Computed values

Compound  Space group  Case  Method  Remark  Result  experimental value
K2Li4SbAs  Pmm2  -  DFT (r2SCAN)  -  mass density 2.47 g/cc; energy relative to competing phases 24 meV atom⁻¹; cohesive energy per atom 2.38 eV atom⁻¹  -
sodium copper vanadium chloride (NaCuV2Cl6)  R3  -  r2SCAN+U  -  cell volume per atom 22.3 A^3/atom  -
cesium silver antimonide (CsAg2Sb2)  P4/mmm  -  DFT (r2SCAN)  -  magnetic moment per atom 0.00 μ_B/atom  -
manganese iron oxide (Mn2FeO6)  P42/mnm  -  r2SCAN+U  -  mass density 5.09 g/cc  -
Zr2Br3Cl  Pm  -  r2SCAN+rVV10  -  ΔHf -1.64 eV atom⁻¹  -
Li3LuI6  P-31m  -  hybrid DFT (HSE06)  -  theoretical Eg 4.35 eV  -
manganese aluminum fluoride (MnAlF5)  Cmcm  double counting: following, kelvin: 600  PBEsol+DMFT at 600 K, paramagnetic  -  PM-phase electronic gap within DMFT 7.0 eV; largest long-time local moment (z component, paramagnetic DMFT) 4.9 μB; maximum instantaneous local moment along a single axis (DMFT) 4.93 μB  -
Rb3AuHg2Pb2 intermetallic  C2/m  -  r2SCAN+rVV10  -  cell volume per atom 35.5 A^3/atom  -
Ce4AuN4Br3  Amm2  -  DFT (r2SCAN)  -  magnetic moment per atom 0.00 μ_B/atom  -
nickel manganese selenide (NiMn2Se3)  P63/mcm  -  r2SCAN linear response  -  linear-response Curie–Weiss temperature ΘCW -781 K  -
nickel technetium oxide (NiTcO3)  R3c  -  r2SCAN+U  -  ΔHf -1.52 eV atom⁻¹  -
silver vanadium selenide (Ag3VSe4)  P-43m  -  hybrid DFT (HSE06)  -  theoretical Eg 1.57 eV  -
manganese tantalum oxide (Mn2TaO6)  P42/mnm  -  DFT (r2SCAN)  the magnetic order is undecided  magnetic moment per atom 0.00 μ_B/atom  -
rubidium iridium fluoride (RbIrF4)  C2/c  -  DFT (r2SCAN)  -  ΔHf -2.09 eV atom⁻¹  -
NaMn3O6  P1  -  DFT (r2SCAN)  -  cell volume per atom 11.2 A^3/atom  -
NaCd2  Fd-3m  -  DFT-LDA  -  cell volume per atom 22.5 A^3/atom  -
Ge5As2Te2  P-3m1  -  r2SCAN+rVV10  -  cell volume per atom 22.4 A^3/atom  -
CaBi2SeS3  R3m  -  DD-r2SCANH with spin-orbit coupling  -  excess of the smallest direct bandgap over the fundamental bandgap at the DD-r2SCANH level 0.00 eV  -
rubidium cobalt iron oxide (Rb3CoFe3O8)  P1  -  r2SCAN+U  -  highest magnetic moment on any atom 3.65 μB; net magnetization 0.00 T; energy gain of the FM state over the most stable alternative spin configuration -466 meV per magnetic atom  -
VCo2Be intermetallic  Fm-3m  -  DFT (r2SCAN)  -  theoretical Eg 0.00 eV  -
cesium lutetium oxide (CsLuO2)  R3m  -  r2SCANh  -  ΔHf -2.84 eV atom⁻¹  -
bismuth zinc titanate  Pmm2  -  HSE06+D3  -  theoretical Eg 2.88 eV  -
LiLaSi2S6  P1  -  DFT (r2SCAN)  -  cell volume per atom 22.8 A^3/atom  -
TmPd6CuSb  F-43m  -  DFT (r2SCAN)  -  cell volume per atom 17.2 A^3/atom  -
Tl3(CO3)Cl  P63/mmc  -  r2SCAN+rVV10  -  ΔHf -1.20 eV atom⁻¹  -
cesium copper fluoride (Cs2CuF6)  I4/mmm  -  DFT (PBE)  -  theoretical Eg 0.16 eV  -
KWPN4  I-4  -  DFT (PBE)  -  theoretical Eg 2.24 eV  -
potassium thallium chloride (KTlCl2)  P4/mmm  -  r2SCAN+rVV10  -  cell volume per atom 31.3 A^3/atom  -
BaSiOTeSe  P212121  -  HSE06+D3  -  theoretical Eg 3.39 eV  -
NiVO(AsO4)  C2/c  -  r2SCAN+U  -  ΔHf -1.75 eV atom⁻¹  -
Ti2TaRu2Rh intermetallic  P-3m1  non-spin-polarized  DFT (PBE)  -  mass density 10.57 g/cc; cohesive energy per atom 6.91 eV atom⁻¹; total density of states (TDOS) at EF 1.25 per eV per atom  -
cinnabar HgTe  P3121  -  G0W0 with spin-orbit coupling  -  theoretical Eg 0.94 eV  HgTe (F-43m): band gap 0 eV (a semimetal, at an unstated temperature)